When CePd2Si2 (space group I4/mmm) is calculated with PBEsol, the net magnetic moment μ is 0.05 μB/atom.
We ran MACE-MPA-0 (machine-learned potential) on Cd3 Mn3 O8 (space group C2/m, monoclinic) (+0.75% strain applied along the [010] axis) and found that its strain energy is 0.241 meV per atom and its tension-positive uniaxial stress is 0.795 GPa.
We ran PBEsol on Ba3 Sn2 (space group P4_32_12, tetragonal) (+1% strain applied along the [001] axis) (remark: doubtful: the k-points may have missed a band edge, or a crossing of bands) and found that its calculated energy gap is 0.43 eV.
We ran PBEsol on O8 Ti3 W1 (space group Cmmm, orthorhombic) and found that its maximum local spin moment is 0.011 μ_B.
We ran HSE06 on Ni4 O8 Si1 Ti1 (space group F-43m, cubic) (using the Ni4TiGeO8 cell parameters) and found that its net magnetic moment μ is 0.57 μB/atom.
When Ba2 O6 Ti1 Zr1 (space group P4/mmm, tetragonal) (ε_biax = -1.5% in the (001) plane) is calculated with PBE, the electron effective mass m* is 0.62 m0.
We ran rigid-ion Morse (force field) on anatase TiO2 (space group I41/amd) (-1.5% biaxial strain in the (001) plane) and found that its V/N is 11.3 Å³ per atom. Experimentally, unstrained TiO2 (I41/amd) has a volume of 11.36 Å³/atom (diffraction).
We ran PBE on Al2 Cd1 Ge1 O6 (space group R3, rhombohedral) (sheared by +2.25% between the [1-100] and [11-20] axes) and found that its strain energy is 1.554 meV per atom and its τ_shear is 2.201 GPa.
When Ge7 Si4 Sn3 (space group R3m, rhombohedral) (ε_biax = +1% in the (0001) plane) is calculated with PBE, the a-axis lattice constant is 4.186 Å, the cell length c is 70.92 Å, the density is 4.521 g cm⁻³, the mean nearest-neighbour distance is 2.484 Å, the distance from germanium to the closest atom in its first coordination shell is 2.415 Å and the maximum distance from Ge to its first-shell neighbors is 2.686 Å.
When CdGe2ZnSe4 (space group P4mm) (at 3 GPa) is calculated with optB88-vdW, the density of states within about 0.4 eV of the Fermi energy is 0.317 states/eV per atom.
When GaB3N4 (space group Imm2) (at 3 GPa) is calculated with r²SCAN+rVV10, the a-axis lattice constant is 2.637 Å, the lattice parameter b is 12.42 Å, the cell length c is 4.733 Å, the density is 3.388 g cm⁻³, the mean nearest-neighbour distance is 1.498 Å and the average Ga-site bond length (3 nearest neighbors) is 1.701 Å.
When Ge1 Sn1 Te2 (space group R-3m, rhombohedral) (ε_biax = +1.6% in the (0001) plane) is calculated with r2SCAN, the strain energy is 3.659 meV per atom and the mean in-plane stress σ_∥ (positive = tensile) is 1.288 GPa.
We ran PBEsol on CdZnS2 (space group P3m1) and found that its C33 is 127.5 GPa, its C44 is 19.96 GPa, its VRH Poisson's ratio is 0.345, its polycrystalline longitudinal sound velocity is 4.637 km/s, its shear sound speed (polycrystalline) is 2.257 km/s and its Θ_D (elastic) is 269.7 K.
When Ni3Pd (space group Fm-3m) is calculated with LDA, the density of states within about 0.2 eV of the Fermi energy is 1.870 states/eV per atom, the spin polarization near E_F is -54.21 % and the maximum local spin moment is 0.586 μ_B.
When Cu2 Sn1 V1 (space group Ama2, orthorhombic) is calculated with PBE, the density is 8.156 g cm⁻³, the mean nearest-neighbour distance is 2.600 Å, the a-axis lattice constant is 4.351 Å, the lattice parameter b is 9.749 Å, the cell length c is 5.697 Å and the avg. 1NN shell distance (Cu site) is 2.760 Å.
When Ag1 Cu1 Sn2 (space group Pmm2, orthorhombic) is calculated with PBE (remark: doubtful: it includes the strain energy of another functional's geometry), the enthalpy of formation is 0.16 eV/atom.